We ran MACE-MPA-0 (machine-learned potential) on a neutral vacant Ti site (VTi) in 1T-Se2Ti (27-atom host supercell, Ti-rich regime) (remark: doubtful: it includes the strain energy of another functional's geometry) and found that its formation enthalpy is 5.04 eV. When a neutral Li interstitial in Li3AsO4 in Pmn21 (32-atom cell, from the pure elements) is calculated with PBE (remark: doubtful: it includes the strain energy of another functional's geometry), the formation enthalpy is 1.09 eV. We ran PET-MAD-S 1.6 (machine-learned potential) on the (010) face of AgSeTl in Pnma (slab thickness = 9.2 Å) and found that its surface energy is 0.30 J/m2. When Rb4S4V in P-43m is calculated with PBE (remark: doubtful), the density of states within about 0.4 eV of the Fermi energy is 0.326 states/eV per atom and the spin polarisation of the electronic states near the Fermi level is 98.68 %. We ran LDA on a 2D form of HfSSe in P3m1 (1L nanosheet) and found that its theoretical minimum direct energy gap is 1.463 eV. When ordered Ca0.5Ba0.5ZrO3 in Amm2 is calculated with PBEsol (remark: doubtful), the hole conductivity effective mass (directional harmonic mean) is 2.239 m0. When substitutional Zn on the Al site (ZnAl) (site 1 of 3) in ordered In0.5Al0.5N in Cm (1 out of 9) is calculated with PBE, the cell length a is 12.37 angstrom, the cell length b is 3.346 angstrom, the unit-cell parameter c is 7.988 angstrom, the avg. dopant–NN distance (4 neighbors) is 2.075 angstrom and the change in cell volume per atom is 0.917 %. When Ta2NbC3 in P-3m1 is calculated with PET-OMat-S (machine-learned potential), the cell volume per atom is 11.3 Å³ per atom. We ran vdW-DF-cx on a thin (110)-oriented layer of NbPdY (film thickness ~9 Å) and found that its E_vac − E_F is 3.45 eV. We ran LDA on the (110) face of CsCl-type AgSc (slab thickness = 7.3 Å) and found that its E_vac − E_F is 3.78 eV. We ran HSE06 on the (010) face of N2OSiZr in Cc (slab thickness = 11.5 Å) and found that its EA is 3.08 eV. When the (001) face of CdO6Y2Zr in P21/c (slab thickness = 11.5 Å) is calculated with PBE, the EA is 3.15 eV. When the (100) face of HfIrSi2 in Pmn21 (slab thickness = 8.1 Å) is calculated with revPBE, the E_vac − E_F is 4.39 eV. In experiments on AuLuSn (F-43m), the volume is 23.58 Å³/atom (diffraction). We ran PBEsol on MgAgAs-type AuLuSn and found that its cell volume per atom is 23.5 Å³ per atom. When the (11-20) face of Al2NP in R3m (slab thickness = 5.2 Å) is calculated with r²SCAN, the theoretical bandgap energy is 1.15 eV. When TiNiSi4 in R-3m is calculated with PBEsol, the cell volume per atom is 14.5 Å³ per atom. We ran PET-OMAD-S (machine-learned potential) on SnSi5C6 in Cm and found that its Debye temperature from elastic wave velocities is 870.9 K. When gamma-CMo is calculated with PBE, the density of states within about 0.2 eV of the Fermi energy is 0.207 states/eV per atom and the mean Fermi velocity ⟨v_F⟩ is 5.726 10⁵ m/s. When a neutral vacant Hf site (VHf) in C2HfNb in Pmmn (32-atom supercell) is calculated with optB88-vdW, the density of states within about 0.4 eV of the Fermi energy is 0.274 states/eV per atom. We ran PBE on CdMoO6Sn in P312 and found that its cell length a is 5.340 angstrom and its unit-cell parameter c is 4.852 angstrom. We ran PBE on the (010) face of MoPt2-type Pt2V (slab thickness = 5.7 Å) and found that its ⟨d_NN⟩ is 2.667 angstrom, its height difference between the highest and lowest nuclei in the film is 3.777 angstrom and its minimum atomic pair distance r_min is 2.612 angstrom. When MoO10SiV2 in P-4 is calculated with PBE+D3(BJ), the cell volume per atom is 12.5 Å³ per atom. When Ag2H2Pt in C2/m is calculated with SCAN, the density of states within about 0.4 eV of the Fermi energy is 0.129 states/eV per atom. When ScGe2SbSe5 in P3m1 is calculated with rSCAN, the theoretical bandgap energy is 0.69 eV.